As measured, BiOF (P4/nmm) has a band gap of 3.93 eV (powder, diffuse reflectance). With DFT-r2SCAN, we obtain for bismuth oxide fluoride [Pnma] a calculated direct gap E_g^dir of 3.76 eV and a calculated band gap including spin-orbit coupling of 3.40 eV.
With r2SCAN+rVV10, we obtain for C₁₆H₁₇N₃O₄ [P-1] a V/N of 9.0 A^3/atom.